Computed values

* cubic BaTiO3 (Pm-3m), +2% biaxial strain in the (111) plane: DFT-PBE conduction-band effective mass 0.61 m₀; vs observed: unstrained BaTiO3 (P4mm): electron mass 6.5 m_e
* SrCu2Ga (R-3m), -0.5% uniaxial strain along [0001]: DFT (r2SCAN) lattice parameter a 4.248 Å, unit cell dimension c 15.87 Å, density ρ 5.712 g/cc, average distance from each atom to its closest neighbor 2.606 Å, shortest Cu nearest-neighbour distance 2.477 Å, largest Cu–ligand distance in the first coordination shell 2.549 Å; vs observed: unstrained SrCu2Ga (R-3m): a = 4.271, c = 15.925 Å (diffraction)
* CaHBO3 (P21/c), biaxial ε∥ = +1%, (001) plane: DFT-PBE (remark: doubtful) hole eff. mass (directional harmonic avg.) 2.977 m₀
* RuNbPb2O6 (P4/mmm): SevenNet-l3i5 (machine-learned potential) mean atomic volume 13.4 A^3/atom
* NaPO3 (sodium metaphosphate) (R-3c): DFT-PBE conduction-band effective mass 1.21 m₀
* PtPdIr2Si4 (Pm): DFT-PBEsol density of states within about 0.2 eV of the Fermi energy 0.154 states/eV per atom
* Mg2Zn3O5 (Imm2), +1% uniaxial strain along [100]: PBE+D3(BJ) (remark: doubtful) hole eff. mass (directional harmonic avg.) 1.272 m₀
* Ge4SSe3 (Pm), biaxial ε∥ = +1.2%, (001) plane: HSE06@PBE theoretical minimum vertical band gap 1.529 eV
* LiK5F6 (P-3m1): PW91 theoretical bandgap energy 5.99 eV
* TiZrMg2O6 (I4/m): DFT-PBEsol (remark: doubtful) hole eff. mass (directional harmonic avg.) 0.728 m₀
* hP12-WB2 (P63/mmc), -1.6% biaxial strain in the (10-10) plane: PET-OMat-S (machine-learned potential) mean atomic volume 9.0 A^3/atom; vs observed: unstrained WB2 (P63/mmc): volume 8.91 Å³/atom (diffraction)
* Al2LuLaO6 (I-42m), +3% (001) biaxial strain, out-of-plane dimension fixed: DFT-PBEsol energy difference ΔE with respect to the unstrained lattice 22.93 meV per atom, ⟨σ∥⟩ (tension positive) 11.22 GPa
* Sn2Mn3Ti3 (P-6m2), +1% uniaxial strain parallel to [0001]: DFT-PBE (remark: doubtful) mean atomic volume 16.6 A^3/atom
* Nb2PbCaO6 (Amm2): DFT (LDA) (remark: doubtful: it includes the strain energy of another functional's geometry) enthalpy of formation -2.70 eV per atom
* Ta2O5 (Cmmm): RPBE (remark: doubtful) conduction-band effective mass 0.41 m₀
* BVO4 (I-4), +1.6% uniaxial strain along [110]: vdW-DF (remark: doubtful) conduction-band effective mass 2.86 m₀